DFT results

(001) rocksalt scandium bismuthide surface, 11.9 Å thin film / BLYP / density of states within about 0.2 eV of the Fermi level: 0.158 states/eV per atom
BaSnS2, (010) film, about 12 Å thick, with Sr for the outermost Ba / GGA-PBE / ionization energy: 4.2 eV
trigonal MoVS₂Te₂ (space group P3m1, No. 156), neutral vanadium vacancy (Vac_V), 24-atom supercell / HSE / net spin moment of the cell: 1.203 μB / largest spin moment on one atom: 0.838 μB
tetragonal SrHfO3 (space group I4/mcm), (100) surface, 5.7 Å film / GGA-PBEsol (remark: doubtful) / theoretical band gap: 3.6 eV; vs measured: bulk SrHfO3 (cubic perovskite, Pm-3m): band gap 6.1 eV
monoclinic SnSSe (space group Cm, No. 8), bromine at the selenium position (Br_Se) (site 4 of 4), 1-in-8 replacement / PBEsol+D3 (remark: doubtful: it includes the strain energy of another functional's geometry) / substitution energy: -0.7 eV
tungsten, neutral interstitial hydrogen atom (Hᵢ), 32-site supercell, all Δμ = 0 relative to the elemental phases / GGA-PBEsol / formation energy: 0.8 eV
trigonal Sn₂GeSeTe₂ (space group P3m1, No. 156) / GGA-PBE / formation energy: -0.3 eV/atom
NiAs-type SnCu / DFT-LDA / density of states within about 0.4 eV of the Fermi level: 0.366 states/eV per atom
rocksalt bismuth monoselenide / GGA-PBEsol / density of states within about 0.4 eV of the Fermi level: 0.677 states/eV per atom
(110) aluminum antimonide surface, 13.2 Å thin film / HSE / electron affinity: 4.0 eV; vs measured: electron affinity 3.65 eV (single crystal, (110) face, photoelectric threshold minus gap)
trigonal Ta₂NbC₃ (space group P3̄m1, No. 164), neutral carbon vacancy (V_C) (next to 3 Nb and 3 Ta), 24-atom supercell / GGA-PBE / density of states within about 0.4 eV of the Fermi level: 0.356 states/eV per atom
(100) orthorhombic B₃Sb₂As surface (space group Imm2, No. 44), 7.2 Å thin film / r²SCAN / surface energy: 1.3 J/m2
B1 scandium phosphide / GGA-PBEsol / volume: 18 Å³/atom; vs measured: volume 18.74 Å³/atom (diffraction)
monoclinic MgIn₂SnN₄ (space group Pm, No. 6) / MACE-MPA-0 (machine-learned potential) / bulk modulus: 123 GPa
Zr2WTiSe8 (space group C2/m), sheet, 1 layer / rev-vdW-DF2 (remark: doubtful) / density of states within about 0.2 eV of the Fermi level: 0.506 states/eV per atom
cubic Co₅ZnO₈ (space group F4̄3m, No. 216) / GGA-PBEsol / volume: 9 Å³/atom
Ga2AlAs2Sb (space group P3m1), (11-20) surface, 10.4 Å film / rSCAN / ionization energy: 5.2 eV
monoclinic Mn₂Fe₂Co (space group C2/m, No. 12) / GGA-PBEsol / lattice constant a: 11.57 Å / lattice constant b: 3.891 Å / lattice constant c: 2.399 Å / density: 8.688 g/cm³ / mean distance to the nearest neighbour: 2.388 Å / β of the conventional cell: 97.06 °
GaAlSb2 (space group P3m1), (11-20) surface, 8.7 Å film / GGA-PBEsol / mean distance to the nearest neighbour: 2.635 Å / distance between the film's outermost nuclei: 7.093 Å / shortest distance between two atoms: 2.612 Å
BiSbSe2Te (space group C2/m) / HSEsol / theoretical band gap: 0.5 eV; vs measured: BiSbSe2Te (alloy, R-3m): band gap 0.16 eV (300 K, onset of infrared transmittance)
α-molybdenum trioxide (space group Pnma, No. 62), free-standing 2D crystal, 2L / vdW-DF-C09 / electron affinity: 6.9 eV; vs measured: MoO3 (Pnma): electron affinity 6.4 eV
trigonal MgZn₂S₂Se (space group P3m1, No. 156), neutral selenium-on-sulfur antisite defect (Se_S) (next to 3 Mg and 1 Zn), 24-site supercell, all Δμ = 0 relative to the elemental phases / MACE-MPA-0 (machine-learned potential) / formation energy: 0.4 eV
vanadium aluminum carbide MAX phase / GGA-PBE / density of states within about 0.4 eV of the Fermi level: 0.557 states/eV per atom
monoclinic SiSn (space group Cm, No. 8), neutral silicon-on-tin antisite defect (Si_Sn) (site 3 of 5), 30-atom supercell / GGA-PBEsol / density of states within about 0.4 eV of the Fermi level: 0.112 states/eV per atom
(112̄0) rhombohedral Al₂SbP surface (space group R3m, No. 160), 8.2 Å thin film / GGA-PBE / ionization energy: 5.0 eV
monoclinic Mo₂S₃Se (space group Cm, No. 8), free-standing 2D crystal, 1L nanosheet / HSE06@PBE / theoretical band gap: 2.1 eV; vs measured: Mo2S3Se (alloy, P63/mmc): optical gap 1.79 eV (1 layer, photoluminescence)
orthorhombic Hf₃ZrO₈ (space group Pmm2, No. 25), yttrium at the hafnium position (Y_Hf) (site 2 of 2), 1-in-6 replacement / r²SCAN (remark: doubtful) / net spin moment of the cell: 0.993 μB
rhombohedral RbLaS₂ (space group R3̄m, No. 166), arsenic at the sulfur position (As_S), 1-in-14 replacement / r²SCAN / lattice constant a: 4.345 Å / lattice constant c: 22.94 Å / mean distance from the doped site to its 3 nearest neighbours: 3.057 Å / change in volume per atom: 1.173 %
rhombohedral boron nitride, free-standing 2D crystal, 5L / rSCAN (remark: doubtful) / ionization energy: 5.6 eV
Zn2As3I (space group C2/c) / HSE06@PBE / theoretical band gap: 1.6 eV
WMoS₃O, free-standing 2D crystal / TPSS (remark: doubtful: it includes the strain energy of another functional's geometry) / formation energy: -1.1 eV/atom
L10 CoPt (space group P4/mmm), (110) surface, 3.8 Å film / r²SCAN / net magnetic moment: 1.3 μB/atom